Calculated properties

With DFT-PBE, we obtain for a (110) slab of ZnTe (8.6 Å slab) an electron affinity (EA) of 3.24 eV. In the lab, ZnTe (F-43m) shows an electron affinity of 3.53 eV.

With HSE03, we obtain for a (100) slab of ZrTiO₄ (Pmn2₁) (3.9 Å slab) an electron affinity (EA) of 2.85 eV.

With PBE0@PBE, we obtain for the (11-20) surface of MgCdTe2 (R3m) (13.9 Å film) an electron affinity (EA) of 3.36 eV.

With DFT-r2SCAN, we obtain for a (110) slab of AlAs (12.2 Å slab) an electron affinity (EA) of 4.27 eV. Experiment gives AlAs (zincblende, F-43m) an electron affinity of 3.5 eV (298 K).

With DFT-PBEsol, we obtain for a (11-20) slab of WAlN₂ (P3m1) (5.9 Å slab) an electron affinity (EA) of 3.56 eV.

With DFT-PBEsol, we obtain for a (10-10) slab of CdZn₂Se₃ (P6₃mc) (3.5 Å slab) an electron affinity (EA) of 3.64 eV.

With HSE06@PBE, we obtain for a 2D sheet of MoSeTe (P-3m1) (layer count 1) (remark: doubtful) an electron affinity (EA) of 3.05 eV.

With DFT-PBEsol, we obtain for a (11-20) slab of In₃GaAlP₅ (R3m) (4.0 Å slab) an electron affinity (EA) of 3.74 eV.